Calculated properties

NaIn2GaI4 (space group P2/m) was studied in DFT-r2SCAN, where its lowest zone-center optical phonon frequency (negative if imaginary) equals 22.75 cm-1, its mean clamped-ion dielectric constant equals 5.977 and its long-wavelength refractive index n∞ averaged over polarisation directions equals 2.445.
Within DFT-HSE06, Cs3OI (space group Pm-3m) is found to have a volume of 41 Å³ per atom.
Within DFT-HSE06, Ru3Sb2 (space group P-3m1) is found to have an elastic stiffness coefficient c33 of 253.7 GPa, an elastic stiffness coefficient c44 of 72.90 GPa, a Hill-averaged Poisson ratio of 0.334, a longitudinal sound speed in the polycrystalline material of 5.283 km/s, a polycrystalline transverse sound velocity of 2.640 km/s and a Debye temperature (elastic) of 340.4 K.
Within DFT-PBEsol, Mg2Hg2SSe3 (space group P3m1) is found to have a bulk modulus B of 51 GPa.
MgCd3SeTe3 (space group R3m) (+3.6% shear strain between [11-20] and [0001]) was studied in PBE0, where its calculated minimum vertical band gap equals 2.287 eV.
Within MACE-MPA-0 (machine-learned potential), Mg3Cu2Se5 (space group R-3m) is found to have a bulk modulus B of 67 GPa.
BaCaBiAsO6 (space group R3) (on the lattice of BaCaBiSbO6) was studied in DFT-PBEsol, where its static dielectric constant ε0 equals 56.
Within DFT-r2SCAN, Mo4As7P (space group P3m1) is found to have a max. Γ phonon freq. (computed cell) of 413.1 cm-1 and an enthalpy of mixing ΔH_mix from the P-6m2 end members MoAs2 and MoP2 of 6.789 meV atom⁻¹.
Mg3ZrRh4 (space group R-3m) was studied in DFT-PBEsol, where its lowest zone-center optical phonon frequency (negative if imaginary) equals 111.8 cm-1, its ρab (phonon-limited, 300 K) equals 6.931 μΩ cm, its ρc (phonon-limited, 300 K) equals 8.029 μΩ cm, its electron-phonon interaction constant lambda equals 0.150 and its electronic mean free path at T = 300 K equals 17.37 nm.
Within MACE-MPA-0 (machine-learned potential), K2PdH6 (space group Fm-3m) is found to have a bulk modulus B of 22 GPa.
Within vdW-DF-cx, PbLaKSeTe2 (space group Cmcm) is found to have an electron effective mass m* of 1.43 mₑ.
BaBeSbH (space group P3m1) was studied in DFT-r2SCAN, where its static dielectric constant ε0 equals 14.
Within PET-OMat-S (machine-learned potential), w-boron nitride (-1.2% uniaxial strain along [1-100]) is found to have a volume of 6 Å³ per atom. In the lab, unstrained BN (F-43m) shows a volume of 5.91 Å³/atom (diffraction).
Mg2B3 (space group C2/m) was studied in DFT-PBEsol, where its crystallographic density Dx equals 2.037 g/cm3, its average nearest-neighbour interatomic distance equals 1.896 Å, its a-axis lattice constant equals 5.009 Å, its cell length b equals 4.934 Å, its c lattice constant equals 5.374 Å and its ∠(a, c) of the conventional cell equals 95.92 degrees.
Li2AgBiBr6 (space group R3) (+3% biaxial strain in the (0001) plane) was studied in DFT-PBEsol (remark: without LO-TO splitting), where its maximum zone-center phonon frequency (no LO-TO splitting) equals 215 cm-1.
Within DFT-PBEsol, CuInTe2 (space group R3m) is found to have a crystallographic density Dx of 6.104 g/cm3, an average nearest-neighbour interatomic distance of 2.619 Å, an a-axis lattice constant of 4.354 Å, a c lattice constant of 21.55 Å and a ⟨d⟩ from the Te site to its 4 NNs of 2.701 Å. Measurements on CuInTe2 (chalcopyrite, I-42d) find a density of 6.1 g/cm³.
Within DFT-HSE06, NaLiTlSb (space group R3m) (remark: doubtful: it includes the strain energy of another functional's geometry) is found to have a formation energy of -0.4 eV per atom.
Within DFT-r2SCAN, NaAg2AlF6 (space group R-3) is found to have a volume of 12 Å³ per atom.
RbKSb2F8 (space group C2) was studied in PET-MAD-S 1.6 (machine-learned potential), where its lowest zone-center optical phonon frequency (negative if imaginary) equals 32.90 cm-1.
VWNbC3 (space group Imm2) was studied in PET-OMat-S (machine-learned potential), where its lowest zone-center optical phonon frequency (negative if imaginary) equals 60.10 cm-1.
TiTaNb (space group I4mm) was studied in r²SCAN-L, where its formation energy equals 0.1 eV per atom.
Within LAK, Zn3SSe2 (space group I-4m2) (remark: doubtful: it includes the strain energy of another functional's geometry) is found to have a formation energy of -1.0 eV per atom.
Within DFT-PBEsol, IrRh5Ni3 (space group P31m) is found to have a bulk modulus B of 278 GPa.
Within DFT-r2SCAN, LiLaYC3O9F (space group P3m1) (remark: doubtful) is found to have a hole conductivity effective mass (directional harmonic mean) of 1.849 mₑ.